DFT results

* RbNb5O13 (space group P2/c, No. 13): DFT-r2SCAN (remark: with most of the surface rearranged) degree of elongation of the equilibrium particle shape 1.16, particle flatness (Wulff model) 1.63, percentage area of the main crystallographic form in the equilibrium habit 35 %, weighted surface energy of the Wulff shape 0.67 J/m^2, 5 nm particle formation energy -2.776 eV/atom, sphericity of the Wulff shape 0.88
* WO(CO4) (space group P4/n, No. 85), treated as non-magnetic: r2SCAN+U+rVV10 ΔEf -1.69 eV/atom
* ordered Ge0.5Si0.5 (space group P-3m1, No. 164): DFT-r2SCAN shear elastic modulus 62 GPa, tensile modulus 150 GPa
* LiCoC4O4 (space group P-43m, No. 215): DFT-HSE06 computed energy gap 5.40 eV
* SrNiO3 (space group Pnma): a learned potential, on slabs that it relaxed and DFT didn't area-weighted surface energy of the Wulff shape (MLIP-relaxed slabs, no DFT relaxation) 1.08 J/m^2, percentage area of the dominant form in the equilibrium habit, from slabs optimised with a machine-learned interatomic potential and not DFT 45 %, Wulff shape flatness (MLIP-relaxed slabs, no DFT relaxation) 1.07, elongation of the equilibrium crystal shape from slabs relaxed with a machine-learned potential rather than DFT 2.11, sphericity Ψ of the Wulff construction from slabs optimized with a machine-learned interatomic potential and not with DFT 0.86
* LiCu4Sn (space group F-43m, No. 216): DFT-r2SCAN incompressibility 107 GPa
* NaAgSc6I12 (space group R-3, No. 148), (11-20) face: r2SCAN+rVV10 E_ads of CO (this calculation's functional) -0.81 eV, adsorbate bond length d(CO) 1.128 angstrom
* CsInO2 (space group R-3m, No. 166), (10-17) face: DFT-r2SCAN (remark: perhaps lowered by a distortion) surface energy γ 0.24 J/m^2
* Tc9Al8Ge10 (space group Cm, No. 8): DFT-r2SCAN incompressibility 187 GPa
* In2SeS2 (space group Cm, No. 8): r2SCAN+rVV10 volumetric mass density 5.24 g/cm^3, decomposition energy ΔEd (compound minus competing phases) 30 meV atom⁻¹, cohesive energy Ec 3.52 eV/atom
* Hf3Ti4Nb9Ge8C12 (space group R3m, No. 160): DFT-r2SCAN magnetization M 0.00 μB/atom
* SrZnPF (space group P4/nmm, No. 129), (101) face: DFT-r2SCAN surface energy γ 0.75 J/m^2
* Ruddlesden-Popper Sr2ZrO4: r2SCAN0 atomic volume 15.2 Å³/atom
* RbTiVS4 (space group Cm, No. 8): DFT-HSE06 computed smallest direct gap 1.15 eV
* Be2Zn3Al5As5Te5 (space group P2221, No. 17): DFT-r2SCAN incompressibility 63 GPa
* Sm2IrB3 (space group P6/mmm, No. 191): DFT-r2SCAN atomic volume 15.0 Å³/atom
* La2GaAlO6 (space group R-3, No. 148), neutral oxygen vacancy (VO), O-rich: DFT-r2SCAN E_f 5.92 eV
* Hf18Sn5SbO48 (space group P2, No. 3): DFT-HSE06 computed energy gap 2.74 eV
* Pd20In4B3 (space group P-3m1, No. 164), (0001) face, slab: large: RPBE Ead of C using RPBE 4.01 eV, energy of adsorption of CH3 (GGA-RPBE) 1.02 eV, C adsorption energy minus CH3 adsorption energy (RPBE) 2.99 eV
* NiSi2 (space group Fm-3m, No. 225), slab: large: RPBE (remark: +1.01 eV on another face) H adsorption energy minus CO adsorption energy (RPBE) -0.17 eV
* NiZn3 (space group P63/mmc, No. 194), (10-10) face, sites: 2: RPA, on RPBE's structures (remark: relaxed again to a volume 8% larger than its try's) adsorption energy of CO in the random phase approximation -0.63 eV
* Pt12Si5 (space group P4/n): DFT-r2SCAN ΔEf -0.61 eV/atom
* LaMoSbO6 (space group P21/c): DFT-r2SCAN ΔEf -2.44 eV/atom
* Li2MgSnSe4 (space group Aem2, No. 39): r2SCAN+rVV10 atomic volume 25.4 Å³/atom
* BaSr9Be4Ti2N12 (space group P21/m): DFT-HSE06 computed energy gap 1.55 eV
* Pr2Ni2I (space group P63/mmc, No. 194): DFT-r2SCAN atomic volume 25.3 Å³/atom
* SnS (space group Pca21): r2SCAN+rVV10 atomic volume 27.0 Å³/atom [experiment: SnS (Pnma): volume 24.19 Å³/atom (diffraction)]
* RbInO2 (space group Pbca, No. 61): DFT-r2SCAN incompressibility 46 GPa
* GeNb2O6 (space group Cc), N on O's site: the study of a defect (r2SCAN, against HSE06's band edges, with one trapped carrier's self-interaction removed) defect formation enthalpy at mid-gap EF under the growth conditions most favourable to the defect 2.00 eV
* Mn4Fe3CuAs4 (space group Pm, No. 6): DFT-r2SCAN largest site-resolved magnetic moment 3.93 Bohr magnetons, net magnetization 0.20 T, absolute spin polarisation at the Fermi level 5 %
* Ca3B2P4 (space group C2/c): DFT-HSE06 computed energy gap 1.24 eV
* SrV11As8O35 (space group P4, No. 75): r2SCAN+U ΔEf -2.08 eV/atom